Simulation summary

Calculations on a two-dimensional crystal of ordered AlSe0.5S0.5 [R3m] (2 monolayers) with PBE+D3(BJ) (remark: doubtful) yield an electron affinity of 4.03 eV. With DFT-PBEsol, we obtain for the (11-20) surface of KLuF4 [R-3m] (3.9 Å film) an electron affinity of 1.31 eV. When Ta2O5 (phase not stated) is measured, the electron affinity is 3.3 eV. With DFT-PBE, we obtain for the (010) surface of tantalum(V) oxide [Cmmm] (13.1 Å thick film) an electron affinity of 4.61 eV. With DFT-PBE, we obtain for the (11-20) surface of ordered In0.5Al0.5Sb [R3m] (9.1 Å thick film) an electron affinity of 3.89 eV. With PW91, we obtain for a (001)-cut slab of Al2Si2O7 (ca. 9 Å thick, in the ordered crystal's own setting, outermost Al sites occupied by In) an electron affinity of 2.79 eV. Calculations on the (001) surface of NaO3Br [P213] (6.7 Å film) with DFT-r2SCAN (remark: doubtful) yield an electron affinity of 2.04 eV. With PBE+D4, we obtain for the (11-20) surface of 2H-copper indium oxide (6.6 Å thick film) an electron affinity of 4.37 eV. With DFT-PBEsol, we obtain for the (11-20) surface of TlInS2-II [R-3m] (7.7 Å film) an electron affinity of 4.58 eV. Experimentally, Cu2O (Pn-3m) has an electron affinity of 3.1 eV (approximate value). Calculations on the (111) surface of cuprite (dicopper oxide) (10.0 Å thick film) with DFT-PBE yield an electron affinity of 4.30 eV. Calculations on a neutral Se-site vacancy (V_Se) (site 2 of 3) in a sheet of gallium monoselenide (36-atom host supercell) with DFT-PBEsol yield an electron affinity of 4.18 eV. Calculations on the (110) surface of Pb2SSe [P4/mmm] (9.2 Å film) with HSE06@PBE yield an electron affinity of 3.52 eV. With DFT-r2SCAN, we obtain for the (100) surface of Sc5AlN6 [C2/m] (13.2 Å thick film) an electron affinity of 2.94 eV. With DFT-PBE, we obtain for the (110) surface of Si3C2Ge [C2221] (9.1 Å film) an electron affinity of 4.07 eV. Calculations on the (111) surface of cubic dimagnesium germanide (14.7 Å thick film) with WC yield an electron affinity of 2.90 eV. With r2SCAN+rVV10, we obtain for a sheet of MoPtS3Se [Pm] (1 layer) (remark: doubtful) an electron affinity of 5.55 eV. Calculations on the (001) surface of Nb2HfO6 [P42/mnm] (9.0 Å film) with DFT-PBEsol (remark: doubtful: the cells may differ in a second way, such as a distortion that only some of them made, so their differences needn't come from the stated change) yield an electron affinity of 3.64 eV. With vdW-DF-cx, we obtain for the (010) surface of Ag3In2BiO6 [C2/m] (15.3 Å film) an electron affinity of 3.48 eV. With DFT-PBE, we obtain for the (110) surface of BC8 elemental silicon (9.4 Å thick hydrogen-passivated film) an electron affinity of 4.00 eV. With HSE06@PBE, we obtain for a sheet of GeSb2Se2Te2 (remark: doubtful) an electron affinity of 5.15 eV. Calculations on the (100) surface of In3Al2As5 [Imm2] (4.2 Å film) with DFT (LDA) yield an electron affinity of 3.97 eV. With DFT-PBE, we obtain for the (100) surface of copper silver sulfide [Cmcm] (3.9 Å thick film) an electron affinity of 2.95 eV. As measured, CdTe (F-43m) has an electron affinity of 4.28 eV. With DFT-PBE, we obtain for the (10-10) surface of wurtzite CdTe [P63mc] (8.1 Å film) an electron affinity of 3.94 eV. As measured, GaN (P63mc) has an electron affinity of 4.1 eV. With HSE06@PBE, we obtain for the (110) surface of zinc-blende gallium mononitride [F-43m] (8.0 Å thick film) an electron affinity of 4.06 eV. With DFT-r2SCAN, we obtain for the (10-10) surface of Mg3Zn2CdTe6 [P31m] (20.1 Å film) an electron affinity of 3.55 eV.